With r2SCAN, we obtain for Al1 B1 P2 (space group P3m1, trigonal) (at the lattice parameters of GaBP2) (remark: without LO-TO splitting) a highest-frequency Γ mode without LO–TO splitting of 716 cm-1.
With PBE, we obtain for C1 Se1 Ti1 Zn1 (space group R3m, rhombohedral) a C33 of 93.39 GPa, a C44 of 13.71 GPa and a hole effective mass (harmonic mean over directions) of 0.893 mₑ.
Measurements on ScAlO3 (Pnma) at ambient pressure find a volume of 9.30 Å³/atom (293 K, diffraction). With PET-OMat-S (machine-learned potential), we obtain for ScAlO3 (space group R-3) (at 4.5 GPa) an atomic volume of 10 Å^3/atom.
With vdW-DF-cx, we obtain for Ba2 Hf3 O12 Zr2 (space group R-3, rhombohedral) (remark: doubtful: it includes the strain energy of another functional's geometry) a formation energy of -3.7 eV/atom.
Calculations on Hf2 La2 O5 Se2 (space group I4/mmm, tetragonal) (at 4 GPa) with r2SCAN yield an a-axis length of 4.018 Å, a length of lattice vector c of 24.35 Å, a mass density of 7.371 g/cm3, an average nearest-neighbour interatomic distance of 2.288 Å and a ⟨d⟩ from the La site to its 4 NNs of 2.576 Å.
With GFN1-xTB (tight binding), we obtain for Ti4NbN5 (space group R-3m) (+3% uniaxial strain along [0001]) an atomic volume of 9 Å^3/atom.
Calculations on gamma-InSe (space group R3m, rhombohedral) (uniaxial strain ε = -2% along [11-20]) with PBE+D3(BJ) yield a ΔE vs. the undeformed cell of 2.047 meV atom⁻¹ and a uniaxial stress (tension positive) of -1.129 GPa.
Calculations on Ag1 F6 Fe1 Ni1 (space group P4_2nm, tetragonal) with PBE+U yield a formation energy of -2.2 eV/atom.
In the lab, unstrained O3 Pb1 V1 (P4mm) shows a = 3.804, c = 4.677 Å (300 K, diffraction). With r2SCAN, we obtain for O3 Pb1 V1 (space group P4mm, tetragonal) (+0.8% (110) biaxial strain) an a-axis length of 3.796 Å, a length of lattice vector c of 4.806 Å, a mass density of 7.340 g/cm3, an average nearest-neighbour interatomic distance of 1.939 Å, a d_min(Pb–first shell) of 2.403 Å and a distance from Pb to its farthest first-shell neighbor of 2.403 Å.
Calculations on La2YTiO6 (space group P3m1) with SevenNet-l3i5 (machine-learned potential) (remark: without LO-TO splitting) yield a highest-frequency Γ mode without LO–TO splitting of 568 cm-1.
Calculations on hexagonal La2O3 (space group P-3m1) (+3% biaxial strain in the (0001) plane) with r2SCAN yield a hole effective mass (harmonic mean over directions) of 1.671 mₑ.
Experimentally, SiC (R3m) has a volume of 10.33 Å³/atom (diffraction). With PW91, we obtain for SiC (space group P-6m2) an atomic volume of 9 Å^3/atom.
Measurements on Al1 P1 (cubic, F-43m) at ambient pressure find an electronic permittivity of 7.6. With PBE, we obtain for Al1 P1 (space group P6_3mc, hexagonal) (at 10 GPa) a min. optical phonon freq. at Γ (imag. as negative) of 83.70 cm-1 and an orientationally averaged electronic relative permittivity ε_r,∞ of 8.154.
Experimentally, PbTiO3 (P4mm) has an electronic permittivity of 7 (300 K) and a refractive index of 2.75 (tetragonal, at 589 nm). With PBEsol, we obtain for tetragonal perovskite PbTiO3 an orientationally averaged electronic relative permittivity ε_r,∞ of 6.213, a n_∞ (orientational average) of 2.493 and a birefringence (n_e − n_o) of -0.060.
Calculations on Ge1 Mg2 O6 Ti1 (space group R3, rhombohedral) (+1.6% equibiaxial strain in (0001), other strain components zero) with PBE yield an average nearest-neighbour interatomic distance of 1.937 Å, a d_min(Ge–first shell) of 1.885 Å and a distance from Ge to its farthest first-shell neighbor of 2.037 Å.
Calculations on ordered Ta0.5Nb1.5CN (space group Pmm2, orthorhombic) (-0.75% (100) biaxial strain) with PBE yield an atomic volume of 11 Å^3/atom.
Calculations on a sheet of CoO2 with LDA (remark: doubtful: the smearing may have much effect on the result) yield a magnetization M of 0.3 μB per atom.
Calculations on L10 AuCu (+1% (001) biaxial strain) with LDA yield a min. optical phonon freq. at Γ (imag. as negative) of 152.8 cm-1.
Calculations on Cd4 Pb3 Sr4 Te3 (space group Cm, monoclinic) (-3% (001) biaxial strain) with PET-OMAD-S (machine-learned potential) yield an atomic volume of 31 Å^3/atom.
Measurements on Ca (Fm-3m) find a Young's modulus of 20.7 GPa and a Poisson's ratio of 0.31 (348 K). Measurements on Ca (fcc, Fm-3m) find a shear modulus of 7.36 GPa (298 K, annealed). With PET-OMAD-S (machine-learned potential), we obtain for β-Ca a G_Hill of 7.58 GPa, an E_VRH of 19.87 GPa, a C11 of 20.31 GPa, a C12 of 16.03 GPa, a C44 of 16.39 GPa and a ν_VRH of 0.310.
Calculations on Mo1 Re1 S8 W2 (space group P-6m2, hexagonal) (at 0.5 GPa) with r²SCAN+D3(BJ) yield a volume strain ε_V of -1.087 %.
Calculations on Cd1 Mg3 Se6 Zn2 (space group P3m1, trigonal) (under +3.38% shear between [1-100] and [0001]) with PBE yield an average electron effective mass of 0.13 mₑ.
With rev-vdW-DF2, we obtain for Al1 Ga1 N1 Sb1 (space group R3m, rhombohedral) an a-axis length of 3.165 Å, a length of lattice vector c of 25.46 Å, a mass density of 5.243 g/cm3 and an average nearest-neighbour interatomic distance of 2.119 Å.
Calculations on B20 NiSi with r2SCAN yield an electronic density of states near the Fermi level (within about 0.2 eV) of 0.323 states/eV per atom.